Within r²SCAN+rVV10, AuTl2Br (I4/mcm) is found to have a cell volume per atom of 27 Å3/atom. Within DFT (r2SCAN), Tl2MoO2F4 (Cm) is found to have a cell volume per atom of 17 Å3/atom. BaPtSi3 (I4mm) was studied in DFT (r2SCAN), where its cell volume per atom equals 20 Å3/atom. Within DFT (r2SCAN), orthorhombic AgO2 (Cccm) is found to have a cell volume per atom of 13 Å3/atom. Within optB86b-vdW, r-boron nitride is found to have a cell volume per atom of 9 Å3/atom. Measurements on BN (F-43m) find a volume of 5.91 Å³/atom (diffraction). CaGaSi (P63/mmc) was studied in DFT (r2SCAN), where its cell volume per atom equals 21 Å3/atom. Within DFT (PBEsol), tetragonal CaIr2SiP (I4mm) is found to have a cell volume per atom of 16 Å3/atom. Within DFT (r2SCAN), orthorhombic BaCdS2 (Pnma) is found to have a cell volume per atom of 27 Å3/atom. Experimentally, it has a volume of 26.38 Å³/atom (diffraction).